Calculated properties

At the vdW-DF2 level, ordered Ga0.25Al0.75Sb in Pmm2 shows a formation enthalpy of -0.30 eV/atom.

At the r²SCAN+D3(BJ) level, CaMgSi3 in Pmn2_1 shows a formation enthalpy of -0.12 eV/atom.

According to DFT (LDA), ordered TiGa0.5Al1.5 in Cmmm has a formation enthalpy of -0.47 eV/atom.

At the DFT (r2SCAN) level, Al4PtRh3 in Pmmm shows a formation enthalpy of -1.12 eV/atom.

At the AM05 level, ordered InP0.8As0.2 in R3m shows a formation enthalpy of -0.21 eV/atom.

According to DFT (LDA), AlPSi in P3m1 (remark: doubtful: it includes the strain energy of another functional's geometry) has a formation enthalpy of -0.35 eV/atom.

At the DFT-PBEsol level, Cd2Zn2S3Se in P3m1 shows a formation enthalpy of -0.67 eV/atom.

According to WC, Cl2Hg3Te2 in I2_13 (remark: doubtful: it includes the strain energy of another functional's geometry) has a formation enthalpy of -0.42 eV/atom.

At the BEEF-vdW level, Cd6PdPtSr2 in Amm2 (remark: doubtful: it includes the strain energy of another functional's geometry) shows a formation enthalpy of -0.38 eV/atom.

According to hybrid DFT (HSE06), Pd5Zn in Cmmm has a formation enthalpy of -0.33 eV/atom.

At the hybrid DFT (HSE06) level, Cl2F4K2Ti in C2/m shows a formation enthalpy of -2.91 eV/atom.

According to DFT-PBEsol, ordered MgTe0.5Se0.5 in P4/mmm (1 + 1 superlattice) has a formation enthalpy of -0.99 eV/atom.

According to hybrid DFT (HSE06), GaMg2 in P-62m (remark: doubtful: it includes the strain energy of another functional's geometry) has a formation enthalpy of -0.15 eV/atom. In experiments on GaMg2 (P-62c), the formation enthalpy is -27.2 kJ/mol (derived from measured fusion and liquid mixing enthalpies, fusion and mixing calorimetry).

According to GAM, cubic double perovskite AlO6Sr2Ta has a formation enthalpy of -2.58 eV/atom.

According to BEEF-vdW, S3Ti in P2_1/m has a formation enthalpy of -1.04 eV/atom.

According to RPA@r²SCAN, TiZnAl in P-6m2 has a formation enthalpy of -0.31 eV/atom.

At the DFT (r2SCAN) level, Cs2Sn2O3 in R-3m shows a formation enthalpy of -1.56 eV/atom.

At the DFT (r2SCAN) level, C4SiTiV2 in P3m1 shows a formation enthalpy of -0.13 eV/atom.

According to RPA@r²SCAN, AsLi3O4 in I-42m has a formation enthalpy of -2.16 eV/atom. Experiment gives AsLi3O4 (Pmn21) a formation enthalpy of -1702 kJ/mol (298 K, Barin's thermochemical tables).

At the DFT (LDA) level, Al3Ni2Pt in P4/mmm (remark: doubtful: it includes the strain energy of another functional's geometry) shows a formation enthalpy of -0.78 eV/atom.

At the PBEsol+D3(BJ) level, Cd5HgS2Te4 in P3m1 (remark: doubtful: it includes the strain energy of another functional's geometry) shows a formation enthalpy of -0.29 eV/atom.

According to hybrid DFT (HSE06), Ag4TiY in Cmmm (remark: doubtful: it includes the strain energy of another functional's geometry) has a formation enthalpy of -0.13 eV/atom.

At the SOGGA level, La2MgO6Zr in R-3 shows a formation enthalpy of -3.34 eV/atom.

According to PET-OMAD-S (machine-learned potential), TiLiB in Cmcm has a formation enthalpy of -0.39 eV/atom.